formula & symmetry & case & theory & remark & result & experiment \\
\hline
magnesium cadmium sulfide (MgCd5S6) & R3, rhombohedral & cell parameters taken from MgCd5Se6 & OFR2 & - & calculated bandgap 1.26 eV & - \\
lanthanum chromium silicide (LaCrSi2) & Cmcm, orthorhombic & - & GGA-PBEsol & not the ground state & magnetization M 0.26 μ_B/atom & - \\
Cd2Rh2Ge & C2/m & - & r²SCAN & - & V/N 17.6 Å^3/atom & - \\
Sc2Co2MnRuGe4 & C222 & - & PBEsol+DMFT & not the ground state & largest long-lived d-shell local moment in the paramagnetic state 2.579 μB; max. instantaneous d moment 2.973 μB & - \\
CH2ClF & P2_1, monoclinic & pressurized to 4 GPa & HSE06+D3 & - & V/N 10.7 Å^3/atom & CH2ClF (P21) at ambient pressure: volume = 13.39 Å³/atom (30 K, diffraction) \\
Cu-Mg-Al compound Cu6MgAl & Fm-3m, cubic & - & GGA-PBEsol & - & electronic DOS in a window of about ±0.2 eV centered on the Fermi energy 0.298 states/eV per atom; shear modulus (VRH average) 44.74 GPa; modulus of elasticity (Hill average) 120.7 GPa; elastic stiffness coefficient c11 158.0 GPa; elastic stiffness coefficient c12 121.4 GPa; elastic stiffness coefficient c44 80.08 GPa & - \\
yttrium titanium indium nitride (Y2TiInN) & P4/mmm, tetragonal & - & SevenNet-0 (machine-learned potential) & without LO-TO splitting & highest-frequency Γ mode without LO–TO splitting 308 cm^-1 & - \\
Rb2SnBrI3 & Immm & - & PET-OMat-S (machine-learned potential) & without LO-TO splitting & highest-frequency Γ mode without LO–TO splitting 89 cm^-1 & - \\
Cd4S3O & P-43m, cubic & - & PET-OMat-S (machine-learned potential) & - & V/N 23.6 Å^3/atom & - \\
lithium zinc arsenide (LiZnAs) & P6_3mc, hexagonal & - & r²SCAN & - & heat of formation -0.61 eV atom⁻¹ & - \\
Cd2MgSTe2 & I-4m2 & - & PET-OMAD-S+D3(BJ) (machine-learned potential) & - & shear modulus (VRH average) 11.52 GPa; modulus of elasticity (Hill average) 31.97 GPa; elastic stiffness coefficient c11 71.13 GPa; elastic stiffness coefficient c12 28.69 GPa; elastic stiffness coefficient c13 42.54 GPa; elastic stiffness coefficient c33 57.70 GPa & - \\
Ni-Au-In compound NiAuIn & Imma, orthorhombic & +3% [010] uniaxial strain, lateral dimensions fixed & r²SCAN & without LO-TO splitting & highest-frequency Γ mode without LO–TO splitting 231 cm^-1 & - \\
lead phosphide (PbP) & P-3m1, trigonal & - & r²SCAN+D3(BJ) & - & V/N 23.8 Å^3/atom & - \\
Rh2PdAuNi4Ge4 & I4mm, tetragonal & - & r²SCAN+SOC & - & V/N 13.4 Å^3/atom & - \\
Cu-Sn compound CuSn & P2_1/m, monoclinic & - & PET-OMat-S (machine-learned potential) & without LO-TO splitting & highest-frequency Γ mode without LO–TO splitting 179 cm^-1 & - \\
CdZn4S3Te2 & Imm2 & - & r²SCAN & - & calculated lowest direct band-gap energy E_dir 1.251 eV & - \\
Ta-Ru-In compound Ta3Ru2In3 & P-62m, hexagonal & - & PET-MAD-S 1.6 (machine-learned potential) & - & lowest zone-centre optic mode frequency (negative when imaginary) 61.78 cm^-1 & - \\
GdCuMnGe2 & I-4m2 & -3.6% biaxial strain in the (100) plane & PBEsol+U & - & electronic DOS in a window of about ±0.2 eV centered on the Fermi energy 0.525 states/eV per atom; spin polarization ratio near the Fermi energy -24.58 %; largest atomic spin magnetic moment 6.954 μB & - \\
ordered Zr4Al0.5Ga0.5 & P4/m, tetragonal & - & r²SCAN+SOC & - & V/N 21.5 Å^3/atom & - \\
Pb2Sn2SeSTe2 & Pm, monoclinic & - & SOGGA11 & - & V/N 28.6 Å^3/atom & - \\
AgBS2 & I-42d, tetragonal & - & HSE & - & calculated lowest direct band-gap energy E_dir 3.169 eV & - \\
SrMgAl4 & P6/mmm & -2% uniaxial strain along [11-20] & HISS & - & electronic DOS in a window of about ±0.2 eV centered on the Fermi energy 0.361 states/eV per atom & - \\
NaLi2AgI4 & I-42m & -1.5% uniaxial strain along [110] & GGA-PBEsol & - & static relative permittivity 5.2 & - \\
Li2BiSbSe4 & P2/m & - & r²SCAN & without LO-TO splitting & highest-frequency Γ mode without LO–TO splitting 234 cm^-1 & - \\